{"formula": "stannite Cu2HgGeS4", "sg": "I-42m", "case": "+1% biaxial strain in the (110) plane", "expt.": "unstrained Cu2HgGeS4 (high-temperature orthorhombic, Pmn21): band gap 1.6 eV", "xc": "PBE0", "calculated VBM–CBM gap [eV]": 1.8}
{"formula": "Pb₃BaO₄", "sg": "I4mm", "case": "-0.75% uniaxial strain along [100]", "xc": "MN15-L", "calculated VBM–CBM gap [eV]": 2.2}
{"formula": "ZrLiAsO₅", "sg": "C2/c", "xc": "hybrid DFT (HSE06)", "calculated VBM–CBM gap [eV]": 5.7}
{"formula": "β′-AlTiNi₂", "expt.": "band gap 0 eV (Heusler, a metal, no gap)", "xc": "PBEsol+DMFT", "calculated VBM–CBM gap [eV]": 0.0}
{"formula": "ZnCdMgO₃", "sg": "P3m1", "xc": "PBEsol0", "calculated VBM–CBM gap [eV]": 2.6}
{"formula": "Zr3Pt2", "sg": "P-3m1", "xc": "DFT (r2SCAN)", "calculated VBM–CBM gap [eV]": 0.0}
{"formula": "GaAu₂Mn", "sg": "Fm3̄m", "case": "+2.4% uniaxial strain along [110], other dimensions held", "xc": "SCAN+rVV10", "calculated VBM–CBM gap [eV]": 0.0}
{"formula": "AlSiCN", "sg": "P3m1", "case": "-2.4% uniaxial strain along [11-20]", "xc": "DD-r2SCANH", "calculated VBM–CBM gap [eV]": 4.7}
{"formula": "chalcopyrite copper gallium diselenide", "expt.": "band gap 1.7 eV (chalcopyrite)", "xc": "DFT (LDA)", "remark": "doubtful: the gap is so narrow that the bands may be crossed or inverted", "calculated VBM–CBM gap [eV]": 0.1}
{"formula": "HgMg₃Se₂Te₂", "sg": "P3m1", "case": "on the lattice of Cd3HgSe2Te2", "xc": "hybrid DFT (HSE06)", "calculated VBM–CBM gap [eV]": 1.3}
{"formula": "GaAlCu₂Se₄", "sg": "I4̄", "expt.": "CuAl0.5Ga0.5Se2 (alloy): band gap 2.21 eV (single crystal, 10 K, from A exciton series, wavelength-modulated reflectivity)", "xc": "hybrid DFT (HSE06)", "calculated VBM–CBM gap [eV]": 1.8}
{"formula": "cobalt monosilicide (CoSi)", "sg": "P2₁/c", "xc": "vdW-DF-cx", "calculated VBM–CBM gap [eV]": 0.0}
{"formula": "NbTi₂HfN₄", "sg": "Pmm2", "case": "on the lattice of HfZr2NbN4", "xc": "HSE12+SOC", "calculated VBM–CBM gap [eV]": 0.0}
{"formula": "B3 beryllium telluride", "expt.": "band gap 2.8 eV (zinc blende, 300 K, indirect, optical reflection)", "xc": "DFT (PBEsol)", "calculated VBM–CBM gap [eV]": 1.8}
{"formula": "Al₅P₃Sb₂", "sg": "R3m", "case": "-4.5% biaxial strain in the (10-10) plane, other dimensions held", "xc": "PBEsol+D3(BJ)", "calculated VBM–CBM gap [eV]": 0.0}
{"formula": "ScCuS2", "sg": "P-421m", "expt.": "ScCuS2 (P3m1): band gap 2.05 eV (powder, diffuse reflection spectroscopy)", "xc": "GAM", "calculated VBM–CBM gap [eV]": 0.9}
{"formula": "GaRe", "sg": "P2₁3", "xc": "HSEsol", "calculated VBM–CBM gap [eV]": 0.0}
{"formula": "wurtzite magnesium selenide", "case": "-1.5% biaxial strain in the (10-10) plane", "expt.": "unstrained MgSe (zinc blende, F-43m): band gap 4.05 eV (300 K)", "xc": "MN12-SX", "calculated VBM–CBM gap [eV]": 3.7}
{"formula": "ZnCdP4", "sg": "Pc", "xc": "DFT (r2SCAN)", "calculated VBM–CBM gap [eV]": 1.6}
{"formula": "Ru₃Nb", "sg": "Pmm2", "case": "on the lattice of MoRu3", "expt.": "unstrained Ru3Nb (phase not stated): band gap 0 eV (a metal, no gap)", "xc": "HISS", "calculated VBM–CBM gap [eV]": 0.0}
{"formula": "Bi₂Ba₂O₂Te₃", "sg": "C2/m", "xc": "optB86b-vdW", "calculated VBM–CBM gap [eV]": 1.2}
{"formula": "SnInAgTa", "sg": "Pmmm", "xc": "hybrid DFT (HSE06)", "calculated VBM–CBM gap [eV]": 0.0}
{"formula": "Sn₂CaSe₃", "sg": "Immm", "xc": "r2SCAN+D3(BJ)", "calculated VBM–CBM gap [eV]": 0.6}
{"formula": "BiPt₄Dy₄Sb₃", "sg": "P4̄3m", "xc": "hybrid DFT (HSE06)", "calculated VBM–CBM gap [eV]": 0.0}
{"formula": "CdLuCsBr₆", "sg": "P312", "xc": "DD-r2SCANH", "calculated VBM–CBM gap [eV]": 6.4}
{"formula": "Ga₂PdCaSi", "sg": "Imm2", "xc": "HSE12+SOC", "calculated VBM–CBM gap [eV]": 0.0}
{"formula": "SnSi₃", "sg": "Pmn2₁", "case": "on the lattice of GeSi3", "xc": "hybrid DFT (HSE06)", "calculated VBM–CBM gap [eV]": 0.4}
{"formula": "BaAuIn2Si", "sg": "I4mm", "xc": "HSEsol", "calculated VBM–CBM gap [eV]": 0.0}
{"formula": "ZnCaK₂F₆", "sg": "Fm3̄m", "xc": "hybrid DFT (HSE06)", "calculated VBM–CBM gap [eV]": 7.7}
{"formula": "K₂P₂SO₅", "sg": "Imm2", "xc": "hybrid DFT (HSE06)", "calculated VBM–CBM gap [eV]": 5.5}
{"formula": "chalcopyrite AgFeSe2", "sg": "I-42d", "expt.": "band gap 0.23 eV (chalcopyrite)", "xc": "HSEsol", "calculated VBM–CBM gap [eV]": 1.6}
{"formula": "CdZnSrF₆", "sg": "P312", "case": "+2% biaxial strain in the (0001) plane, other dimensions held", "xc": "DFT (LDA)", "calculated VBM–CBM gap [eV]": 3.9}